- Zn4S3Te (space group P3m1, No. 156): DFT (r2SCAN) calculated band-gap energy 0.77 eV
- Ni: DFT-PBE calculated band-gap energy 0.00 eV [observed: band gap = 0 eV (a metal, no gap)]
- Al8As3PSb4 (space group R3m, No. 160): DFT-PBEsol calculated band-gap energy 0.39 eV
- RbKHgO2 (space group Cmcm): DFT-PBEsol calculated band-gap energy 2.14 eV